Simulation summary

WSeTe in P-6m2, #187, constrained to the ReSeTe lattice by PBE+D3(BJ) → average nearest-neighbour interatomic distance 2.628 Å, avg. NN distance at the W site (6 neighbors) 2.628 Å
AgAuSn6Bi2 in C2, #5 by GGA-PBEsol → avg. NN distance at the Ag site (8 neighbors) 2.920 Å
HgZrNSb in P3m1, #156 by GGA-PBE (remark: doubtful) → density of states within about 0.2 eV of the Fermi energy 0.167 states/eV per atom
CoAuSn8 in C222 by vdW-DF-cx (remark: without LO-TO splitting) → highest phonon wavenumber at q = 0 (without LO–TO splitting) 190 1/cm
ordered Ge0.8125Si0.1875 in Cm, #8, -1.5% [010] uniaxial strain by GGA-PBE → strain energy per atom 2.156 meV per atom, uniaxial tensile stress (negative in compression) -1.927 GPa
ZrCd2 in I4/mmm, #139 by SCAN (remark: doubtful: it includes the strain energy of another functional's geometry) → formation enthalpy -0.19 eV per atom
KNa2Fe2F7 in I4/mmm, #139 by PBE+U → mean atomic volume 14.5 Å3/atom
alpha-quartz SiO2 in P3221, +2.4% biaxial strain in the (10-10) plane by HSE06@PBE → calculated minimum direct band gap 7.594 eV; vs measured: unstrained SiO2 (P42/mnm): optical gap 8.75 eV (single crystal, 290 K, optical absorption threshold)
WRu4Ir in Amm2, #38 by GGA-PBEsol → unit-cell parameter a 4.310 Å, b lattice parameter 2.724 Å, c-axis lattice parameter 14.13 Å, crystallographic density Dx 15.62 g/cm^3, average nearest-neighbour interatomic distance 2.659 Å, shortest bond length from W to its first coordination sphere 2.651 Å
MnAl2Te4 in I-42m, #121, sheared by +3.6% between the [001] and [100] axes by GGA-PBE → directional harmonic mean hole mass ⟨1/mh*⟩⁻¹ 0.712 m_0, largest on-site spin moment 4.055 Bohr magnetons, strain energy per atom 2.225 meV per atom, stress in shear 0.622 GPa
TaNb4N5 in P-6m2 by r²SCAN → calculated band gap 0.00 eV
Ta2PdS6, ultrathin sheet by LDA → unit-cell parameter a 3.210 Å, b lattice parameter 17.87 Å, average nearest-neighbour interatomic distance 2.379 Å, geometric thickness (center to center of the outermost atoms) 3.648 Å, shortest bond length from S to its first coordination sphere 2.314 Å, distance from S to its farthest first-shell neighbor 2.573 Å
TiTaSi4 in C2/m, -0.5% biaxial strain in the (001) plane by GGA-PBEsol → unit-cell parameter a 13.52 Å, b lattice parameter 3.508 Å, c-axis lattice parameter 7.194 Å, crystallographic density Dx 6.643 g/cm^3, average nearest-neighbour interatomic distance 2.490 Å, shortest bond length from Ti to its first coordination sphere 2.565 Å
alpha-SnO in P4/nmm by PBE+D3 → density of states within about 0.4 eV of the Fermi energy 0.047 states/eV per atom
TiWO5 in Pmm2, #25 by GGA-PBE → formation enthalpy -2.43 eV per atom
LiCrRu2 in Fm-3m by GGA-PBE → compression modulus 211 GPa
WSTe in P-6m2, #187, +1.2% equibiaxial strain in (0001) by PBE+D3(BJ) (remark: without LO-TO splitting) → highest phonon wavenumber at q = 0 (without LO–TO splitting) 396 1/cm
ordered Sr0.5Ca0.5ZrO3 in I-42m, #121, -1% [001] uniaxial strain by HSE06@PBE → calculated band gap 5.76 eV
Bi2SeTe2, ultrathin sheet, +2% in-plane uniaxial strain perpendicular to the shortest lattice vector, other dimensions fixed by HSE06@PBE (remark: doubtful) → VBM depth below vacuum 6.25 eV
ordered Sn0.5Si0.5O2 in P321, #150 by rigid-ion Morse (force field) → mean atomic volume 20.2 Å3/atom
ordered Ge0.375Si0.625 in Cmm2, #35, -0.8% [010] uniaxial strain by GW (G₀W₀@PBEsol) → calculated minimum direct band gap 0.702 eV
TaMo3SeTe7 in P3m1, #156 by MS2 (remark: doubtful: it includes the strain energy of another functional's geometry) → formation enthalpy -0.35 eV per atom
Zn2PCl in P-6m2, #187 by r2SCAN+D3(BJ) → mean atomic volume 19.8 Å3/atom
AuSi4 in Ccce by GGA-PBE → density of states within about 0.4 eV of the Fermi energy 0.361 states/eV per atom